DFT results

1. Hf4AsSe3 (P-6m2, No. 187): DFT (r2SCAN) r2SCAN logarithmically averaged phonon energy ħω_log 10.1 meV, r2SCAN London penetration depth λ_L in the clean limit 84 nm, clean-limit coherence length (r2SCAN) 478 nm, superconducting gap variation over the Fermi surface (r2SCAN) 88 %, r2SCAN-calculated λ × mean-squared phonon energy 91 meV²
2. Rb2AuCl (P4/mmm, No. 123): DFT (r2SCAN) calculated VBM–CBM gap 2.08 eV
3. La2ThO4Se (P4/mmm, No. 123): hybrid DFT (HSE06) calculated VBM–CBM gap 3.47 eV
4. LaMg3Zn2 (P6/mmm, No. 191): DFT (PBEsol) magnetic moment per atom 0.00 μ_B/atom
5. YPd2In (P63/mmc): DFT (r2SCAN) bulk modulus B_0 99 GPa
6. Ca3Pd2 (R-3, No. 148): DFT (r2SCAN) current spin polarisation (positive for majority spin) 0.0 %, ω_p,min over all directions 2.40 eV, highest Drude plasma frequency along any direction 3.02 eV, resistivity scaling figure of merit ρ_0 × λ 32.8 10⁻¹⁶ Ω m², resistivity times electron mean free path along the axis where the product is smallest 27.1 10⁻¹⁶ Ω m², highest ρλ among the transport axes 36.8 10⁻¹⁶ Ω m²
7. TbAgTe2 (P212121, No. 19), temperature: 300: Boltzmann equation in PET-OMat, on a structure that the potential relaxed and DFT didn't orientationally averaged κ_ph at room temperature from the BTE with MLIP force constants 0.70 W/(m K), largest eigenvalue of the κ_l tensor at room temperature (MLIP + BTE) 0.72 W/(m K), κ_L along the lowest-κ direction at room temperature (MLIP, BTE) 0.69 W/(m K), ratio of largest to smallest principal lattice thermal conductivity at room temperature from the phonon Boltzmann equation with a machine-learnt potential 1.05, mean phonon thermal conductivity κ_ph at room temperature for isotopically pure material (Boltzmann transport, machine-learned force field) 0.70 W/(m K), mode-averaged relative phonon linewidth ⟨Γ/ω⟩ (MLFF + BTE, 300 K) 6.2 %
8. sodium tetrafluorobromate (I4/mcm, No. 140): hybrid DFT (HSE06) calculated VBM–CBM gap 4.85 eV
9. Ba2PbO3 (Immm, No. 71): r2SCAN+rVV10 magnetic moment per atom 0.00 μ_B/atom
10. disilicon dinitride oxide (Pbcn, No. 60): DFT (r2SCAN) volume per atom 11.9 A^3/atom; vs experiment: Si2ON2 (Cmc21): volume 11.82 Å³/atom (diffraction)
11. Sr2Be5P7 (P-4m2): DFT (r2SCAN) formation enthalpy -0.51 eV/atom
12. RbSmSe2 (R-3m, No. 166), carriers: both: full matrix elements in PBEsol, on HSE06's bands μ_n computed using full matrix elements 37 cm2/V·s, hole mobility calculated with full matrix elements 19 cm2/V·s
13. ZrNiZn2 (F-43m, No. 216): DFT (r2SCAN) volume per atom 14.7 A^3/atom
14. Ac2CCl2 (R-3m): r2SCAN+rVV10 effective mass of electrons 0.67 m_0
15. K2TiO3 (Cmcm): r2SCAN+rVV10 ε_s 11.8
16. ZnGa4P4S (Imm2, No. 44): hybrid DFT (HSE06) calculated E_g^dir 2.57 eV